Calculated properties

Calculations on InAl3AsSb3 [Cm, No. 8] with QSGW yield a calculated energy band gap of 1.38 eV.
Calculations on BeLi2Cl4 [I-42m] with PET-OMAD-S (machine-learned potential) yield a bulk modulus B of 17 GPa.
With DFT (PBEsol), we obtain for Hf2ZrVN4 [P4mm, No. 99] (keeping the Hf2ZrTiN4 lattice) a mean nearest-neighbor separation of 2.160 Å and a ⟨d⟩ from the V site to its 6 NNs of 2.214 Å.
Calculations on ZnGa2SiN4 [I-42m] (on the lattice of ZnIn2SiN4) with r2SCAN meta-GGA (remark: without LO-TO splitting) yield a highest Γ-point phonon frequency of 665 cm-1.
With HSE06+D3(BJ), we obtain for WHfMo2S8 [P-6m2] (remark: without LO-TO splitting) a highest Γ-point phonon frequency of 487 cm-1.
Calculations on In4PAsSb2 [R3m, No. 160] (1 GPa) with MACE-MPA-0+D3(BJ) (machine-learned potential) (remark: without LO-TO splitting) yield a highest Γ-point phonon frequency of 296 cm-1.
Calculations on cinnabar-type cadmium telluride with Stillinger-Weber (force field) yield a V/N of 32.1 Å³ per atom. Experimentally, CdTe (F-43m) has a volume of 34.01 Å³/atom (diffraction).
With DFT-LDA, we obtain for NbPt4 [I4/m, No. 87] a V/N of 15.1 Å³ per atom.
With MACE-MPA-0+D3(BJ) (machine-learned potential), we obtain for InBPSb [R3m, No. 160] a bulk modulus B of 74 GPa.
With SCAN, we obtain for Al4P3As [I-42m, No. 121] a calculated energy band gap of 1.74 eV.
Calculations on CoRu3Sn8 [P422, No. 89] with DFT (PBEsol) yield a V/N of 18.9 Å³ per atom.
Calculations on Zr3Ir2AgAl3 [P-62m, No. 189] with PET-MAD-S 1.6 (machine-learned potential) yield an elastic modulus C44 of 100.9 GPa, a VRH Poisson's ratio of 0.324, an aggregate compressional wave velocity VP of 4.934 km s⁻¹, a transverse sound velocity vt of the polycrystalline aggregate of 2.516 km s⁻¹ and a Debye temperature from elastic wave velocities of 322.6 K.
Calculations on Cu5In [C2/m, No. 12] ((001) in-plane biaxial strain of -3%) with r2SCAN+SOC yield a DOS within ~0.2 eV of EF of 0.292 states/eV per atom.
Calculations on Li2SiF6 (lithium fluorosilicate) [P-31m, No. 162] with optB86b-vdW yield a calculated direct gap Eg,dir of 8.895 eV.
Calculations on LiF2 [P-1, No. 2] with r2SCAN meta-GGA yield a frequency of the lowest Γ-point optical mode (negative values denote imaginary frequencies) of 60.70 cm-1, an average high-frequency dielectric constant of 2.200 and an isotropically averaged refractive index n(λ → ∞) of 1.483.
Calculations on V2TiSiC4 [P3m1] (+1.5% uniaxial strain along [0001]) with WC yield a DOS within ~0.2 eV of EF of 0.550 states/eV per atom, an E(ε) − E(0) of 1.799 meV/atom and an applied uniaxial stress (σ > 0 for tension) of 3.486 GPa.